Simulation summary

When NaICl2 in C2/c (+1% biaxial strain in the (001) plane) is calculated with PBE0, the atomic volume is 32.4 Å³/atom. When tetragonal ordered HgS0.25Se0.25Te0.5 in I-42m (+2.4% uniaxial strain along [110]) is calculated with BEEF-vdW, the atomic volume is 34.2 Å³/atom. When matlockite-type BaHCl is calculated with optB88-vdW, the atomic volume is 23.3 Å³/atom. In experiments on BaHCl (P4/nmm), the volume is 23.32 Å³/atom (diffraction). We ran r²SCAN on monoclinic tungsten titanium silicide WTiSi2 in P2_1/m and found that its atomic volume is 14.4 Å³/atom. We ran HSE on tetragonal ordered ZnSn0.5Si0.5As2 in I-42m (at 1 GPa) and found that its atomic volume is 23.1 Å³/atom. We ran revTPSS on tetragonal RbK2TeH in P4/mmm and found that its atomic volume is 32.7 Å³/atom. When AlSnCu in Ima2 is calculated with HSE, the atomic volume is 17.6 Å³/atom. We ran r²SCAN on rhombohedral Pb3SnSTe3 in R3m (-1% uniaxial strain along [0001]) and found that its atomic volume is 31.9 Å³/atom. When LiYSeTe in P3m1 is calculated with r²SCAN, the atomic volume is 28.4 Å³/atom. When orthorhombic lanthanum nickel carbide LaNiC2 in Amm2 is calculated with r²SCAN, the atomic volume is 13.9 Å³/atom. We ran r²SCAN+rVV10 on cubic Mn2FeSn intermetallic in F-43m and found that its atomic volume is 14.7 Å³/atom. When Ga2SbP in P-4m2 is calculated with PET-MAD-S 1.6 (machine-learned potential), the atomic volume is 24.3 Å³/atom. When ZrNbGe2Sb2 in P4mm is calculated with HSE12, the atomic volume is 19.7 Å³/atom. When tetragonal strontium aluminum tantalum oxide Sr2AlTaO6 in P4/mmm is calculated with HSE, the atomic volume is 12.0 Å³/atom. When GeSiC2 in P-6m2 is calculated with r²SCAN+rVV10, the atomic volume is 15.1 Å³/atom. When orthorhombic NbNi intermetallic in Cmcm is calculated with MACE-MPA-0 (machine-learned potential), the atomic volume is 14.7 Å³/atom. We ran PET-OMat-S (machine-learned potential) on orthorhombic ordered Ga0.5Al0.5N in Pmm2 and found that its atomic volume is 11.2 Å³/atom. We ran LDA on rhombohedral cadmium indium lead oxide CdIn2PbO6 in R3 and found that its atomic volume is 12.9 Å³/atom. When orthorhombic K3HF2 in Immm is calculated with GGA-PBEsol, the atomic volume is 19.5 Å³/atom. When tetragonal iridium gallium silicide Ir4Ga3Si in P4/mmm is calculated with r²SCAN, the atomic volume is 13.8 Å³/atom. We ran HISS on TaAu2 in I4/mmm and found that its atomic volume is 17.1 Å³/atom. We ran GGA-PBEsol on rhombohedral Bi (-0.8% biaxial strain in the (11-20) plane) and found that its atomic volume is 34.1 Å³/atom. In experiments on unstrained Bi (R-3m), the volume is 35.38 Å³/atom (diffraction). We ran MACE-MPA-0+D3(BJ) (machine-learned potential) on monoclinic ordered Mg0.5Cd0.25Zn0.25O in Cm (+1% biaxial strain in the (001) plane) and found that its atomic volume is 13.1 Å³/atom. We ran PBEsol+D3(BJ) on Na3AsS4 in Pmn21 and found that its atomic volume is 25.5 Å³/atom.